Simulation summary

Task: estimate the DFT-PBE result for a (11-20)-oriented surface of millerite (NiS) (4.7 Å thin film).
Answer: work function 5.01 eV

Task: estimate the DFT-PBEsol result for a (11-20)-oriented surface of hexagonal Ni2SeS in P-6m2, hexagonal (7.1 Å thin film).
Answer: work function 4.91 eV

Task: estimate the AM05 result for a (111)-oriented surface of bcc Fe in Im-3m, cubic (4.0 Å thin film).
Answer: work function 3.54 eV
Experimentally, it has a work function of 4.81 eV ((111) face).

Q: What does DFT-PBEsol give for the (010) surface of PtPd2Ni3Si3 in Amm2 (21.3 Å film)?
A: The work function is 4.69 eV.

Task: estimate the DFT-PBEsol result for a (11-20)-oriented surface of rhombohedral Ba2N in R-3m, rhombohedral (6.0 Å thin film).
Answer: work function 0.51 eV

Task: estimate the DFT-PBE result for a (11-20)-oriented surface of delta′-NbN in P6_3/mmc, hexagonal (4.5 Å thin film).
Answer: work function 3.94 eV
Experimentally, NbN (phase not stated) has a work function of 3.92 eV.

Task: estimate the DFT (r2SCAN) result for Bi_Te (next to 3 Ti) in a sheet of TiPtSe2Te2 (1 out of 8) (remark: doubtful).
Answer: work function 5.24 eV

Q: What does DFT (r2SCAN) give for a (0001) film of Ag2Cu (about 13 Å thick ({111} on the underlying cubic axes)) (remark: doubtful: the k-mesh, or the interpolation on it, may be too coarse)?
A: The work function is 4.32 eV.

Q: What does r2SCAN+D3(BJ) give for a sheet of CuGaSTe in Pm (2 layers) (remark: doubtful)?
A: The work function is 4.88 eV.

Q: What does DFT (LDA) give for a sheet of LaScTe3 in P3m1 (3 layers) (remark: doubtful)?
A: The work function is 4.49 eV.

Task: estimate the DFT-PBEsol result for a (11-20)-oriented surface of rhombohedral TiCrC2 in R-3m, rhombohedral (5.9 Å thin film) (remark: doubtful).
Answer: work function 4.35 eV

Q: What does DFT-PBEsol give for a (100)-oriented surface of orthorhombic Ru2PSb in Pmn2_1, orthorhombic (6.3 Å thin film)?
A: The work function is 4.85 eV.